Simulation summary

Within revPBE+D3, Ru2VSi in Fm-3m is found to have a computed E_gap of 0.00 eV.
Na2In2GeSe6 in Cc (geometry from r2SCAN plus rVV10 nonlocal correlation) was studied in PBEsol-1/2, where its computed E_gap equals 2.21 eV. In experiments on it, the band gap is 2.47 eV (powder, UV-vis-NIR diffuse reflectance).
Within PBE+U, wolframite-type magnesium wolframate is found to have a computed E_gap of 3.61 eV. Experimentally, it has a band gap of 4.06 eV (wolframite, direct, optical absorption).
Within r2SCAN0, monazite-type strontium selenate is found to have a computed E_gap of 7.44 eV.
BaHgS2 in Pmc21 was studied in B3LYP, where its computed E_gap equals 2.30 eV.
stannite-type copper zinc tin selenide was studied in vdW-DF-cx, where its computed E_gap equals 0.00 eV. Experimentally, Cu2ZnSnSe4 (tetragonal (kesterite or stannite), I-4) has a band gap of 0.93 eV (300 K, spectroscopic ellipsometry).
Within GGA-PBEsol, pyrochlore Sn2Ta2O7 is found to have a computed E_gap of 1.48 eV.
Within vdW-DF-cx, hexagonal P4O10 in R3c is found to have a computed E_gap of 5.65 eV. As measured, P4O10 (amorphous) has an optical gap of 8.6 eV (UV absorption edge).
Within G0W0@r2SCAN, Rb2CuVS4 in Fddd (geometry from r2SCAN plus rVV10 nonlocal correlation) is found to have a computed E_gap of 2.49 eV.
Within B3LYP, Ba2SmInTe5 in Cmc21 (on the r2SCAN+rVV10 structure) (remark: 4f levels left out) is found to have a computed E_gap of 1.68 eV.
1T-stannic selenide in P-3m1 was studied in r2SCAN0, where its computed E_gap equals 2.27 eV. In experiments on it, the band gap is 1.2 eV (300 K, optical absorption).
Within r2SCAN+D4, orthorhombic zinc silicon nitride is found to have a computed E_gap of 3.95 eV.